We ran PET-MAD-S 1.6 (machine-learned potential) on FrRb2TaTe4 (space group I-42m, #121) (remark: without LO-TO splitting) and found that its top zone-centre optical mode is 212 cm⁻¹.
We ran DFT-PBEsol on Li2RhO3 (space group Immm, #71) (lattice fixed to that of Li2TaO3) and found that its density of states within about 0.2 eV of the Fermi energy is 0.661 states/eV per atom.
We ran DFT-r2SCAN on SrNiSeO6 (space group P312, #149) (lattice fixed to that of SrNiTeO6) and found that its mean distance to the closest neighbouring atom is 1.916 Å and its average distance from the Se site to its 6 nearest neighbors is 1.824 Å.
When beta-FeSi2 ((010)-plane biaxial strain: -1%) is calculated with CHGNet 0.3.0+D3(BJ) (machine-learned potential), the mean atomic volume is 11.9 Å3/atom. In experiments on unstrained FeSi2 (Cmce), the volume is 12.54 Å³/atom (diffraction).
When Ru3Ni2Al5 (space group P2/m, #10) is calculated with DFT-r2SCAN, the calculated bandgap is 0.00 eV.
We ran AM05 on CaPdGe (space group P2_1/c, #14) and found that its density of states within about 0.4 eV of the Fermi energy is 0.404 states/eV per atom.
We ran DFT-r2SCAN on Au2In (space group Pnma) and found that its formation energy is -0.19 eV atom⁻¹.
When Fe6In2SnPb3 (space group Imm2) (at 6 GPa) is calculated with DFT-r2SCAN (remark: not the ground state), the largest In–ligand distance in the first coordination shell is 2.645 Å and the change in cell volume is -6.808 %.
We ran DFT-PBEsol on SrCd4Ge3 (space group P4/mmm, #123) and found that its density of states within about 0.2 eV of the Fermi energy is 0.236 states/eV per atom, its G_H is 17.21 GPa, its VRH Young's modulus is 46.75 GPa, its elastic tensor component C11 is 67.80 GPa, its elastic tensor component C12 is 47.44 GPa and its elastic tensor component C13 is 47.62 GPa.
When C14 TiCr2 ((10-10)-plane biaxial strain: -2.25%) is calculated with DFT-PBEsol, the calculated bandgap is 0.00 eV.
When Ti5Mo6Cu (space group Immm, #71) is calculated with EAM (force field), the bulk modulus B_0 is 172 GPa.
We ran DFT-PBEsol on ordered Mg0.75Zn0.25O (space group Pmmm, #47) ((100)-plane biaxial strain: +2%) and found that its mean atomic volume is 9.7 Å3/atom.